Computed values

When Nb9O21(PO4) [C2] is calculated with r2SCAN (remark: without LO-TO splitting), the highest zone-center phonon frequency is 1082 cm-1. We ran r2SCAN+rVV10 on NaSnP [R3m] (remark: without LO-TO splitting) and found that its highest zone-center phonon frequency is 314 cm-1. We ran PBEsol on Li2MgGeO4 [C2/m] (remark: without LO-TO splitting) and found that its highest zone-center phonon frequency is 680 cm-1. When CaO2 [I4/mmm] is calculated with HSE06 (remark: without LO-TO splitting), the highest zone-center phonon frequency is 965 cm-1. When PbSb2S4 [R-3m] is calculated with r2SCAN (remark: without LO-TO splitting), the highest zone-center phonon frequency is 270 cm-1. When Mg8H15F [Cm] is calculated with HSE06 (remark: without LO-TO splitting), the highest zone-center phonon frequency is 1462 cm-1. We ran r2SCAN on YBiNb2O8 [C2] (remark: without LO-TO splitting) and found that its highest zone-center phonon frequency is 791 cm-1. We ran r2SCAN on TaNS [R-3m] (remark: without LO-TO splitting) and found that its highest zone-center phonon frequency is 632 cm-1. We ran r2SCAN on CaTa2N4 [Pnma] (remark: without LO-TO splitting) and found that its highest zone-center phonon frequency is 799 cm-1. When tetragonal BaO2 [I4/mmm] is calculated with PBEsol (remark: without LO-TO splitting), the highest zone-center phonon frequency is 916 cm-1. When it is measured, the highest zone-centre phonon is 843 cm⁻¹ (powder, Raman). We ran r2SCAN on NaSr4B3N6 [Im-3m] (remark: without LO-TO splitting) and found that its highest zone-center phonon frequency is 1714 cm-1. We ran r2SCAN on CsLuInF7 [P4mm] (remark: without LO-TO splitting) and found that its highest zone-center phonon frequency is 564 cm-1. We ran r2SCAN on K2InAlF8 [P1] (remark: without LO-TO splitting) and found that its highest zone-center phonon frequency is 664 cm-1. We ran r2SCAN on RbLuO2 [R-3m] (remark: without LO-TO splitting) and found that its highest zone-center phonon frequency is 498 cm-1. We ran r2SCAN on B2TeO6 [P2_1/c] (remark: without LO-TO splitting) and found that its highest zone-center phonon frequency is 1425 cm-1. We ran r2SCAN on Cs2PbF4 [Aea2] (remark: without LO-TO splitting) and found that its highest zone-center phonon frequency is 408 cm-1.